{"compound": "MgCd4Zn3S8", "space_group": "P3m1", "system": "-1.6% uniaxial strain along [0001]", "method": "GAM", "average electron effective mass [m₀]": 0.21}
{"compound": "B-Ta2O5", "system": "[100] axis strained uniaxially by +2.25%", "method": "hybrid DFT (HSE06)", "unit-cell parameter a [angstrom]": 13.11, "b [angstrom]": 4.843, "lattice constant c [angstrom]": 5.510, "volumetric mass density [g cm⁻³]": 8.645, "average distance from each atom to its closest neighbor [angstrom]": 1.899, "minimum first-shell distance around Ta [angstrom]": 1.842, "experiment": "Ta2O5 (C2/c): a = 12.785, b = 4.854, c = 5.528 Å (X-ray powder diffraction, on the paper's own axes); unstrained Ta2O5 (phase not stated): density 8.2 g/cm³ (given as specific gravity)"}
{"compound": "VS2", "system": "sheet", "method": "SevenNet-0 (machine-learned potential)", "lowest optical-branch frequency at the BZ center (negative for an imaginary mode) [cm^-1]": 94.80}
{"compound": "RbIrS2", "space_group": "P-3m1", "method": "DFT (r2SCAN)", "Debye temperature from elastic wave velocities [K]": 302.5}
{"compound": "Te2SeSO8", "space_group": "Cm", "system": "-2.4% uniaxial strain along [100]", "method": "DFT (r2SCAN)", "volume [Å3/atom]": 14.9}
{"compound": "MgSn5Te6", "space_group": "C2/m", "method": "optPBE-vdW", "computed energy gap [eV]": 0.25}
{"compound": "NbSnS2Se2", "space_group": "C2/m", "system": "+1.5% [010]/[001] shear strain", "method": "HSE06+D3(BJ)", "electronic density of states near the Fermi level (within about 0.2 eV) [states/eV per atom]": 0.319, "ΔE vs. the undeformed cell [meV per atom]": 0.692, "shear stress component [GPa]": 0.678}
{"compound": "MgCdZn2S4", "space_group": "R3m", "system": "-1.5% biaxial strain in the (0001) plane", "method": "DFT (r2SCAN)", "mh* (harmonic average over directions) [m₀]": 0.593, "ΔE vs. the undeformed cell [meV per atom]": 3.926, "average in-plane normal stress (+ tensile, − compressive) [GPa]": -1.846}
{"compound": "SbBi3", "space_group": "Im-3m", "method": "DFT (r2SCAN)", "electronic density of states near the Fermi level (within about 0.2 eV) [states/eV per atom]": 0.536}
{"compound": "Mg5Ag3", "space_group": "Cmmm", "method": "DFT (r2SCAN)", "electronic density of states near the Fermi level (within about 0.2 eV) [states/eV per atom]": 0.268}
{"compound": "NaBiS2", "space_group": "R-3m", "system": "using the AgBiS2 cell parameters", "method": "DFT-PBEsol", "average distance from each atom to its closest neighbor [angstrom]": 2.766, "average distance from the Na site to its 6 nearest neighbors [angstrom]": 2.761}
{"compound": "BaSrCo4P8", "space_group": "P4/mmm", "system": "+3% biaxial strain in the (001) plane", "method": "optB86b-vdW", "electronic density of states near the Fermi level (within about 0.4 eV) [states/eV per atom]": 0.563, "average in-plane normal stress (+ tensile, − compressive) [GPa]": 5.593}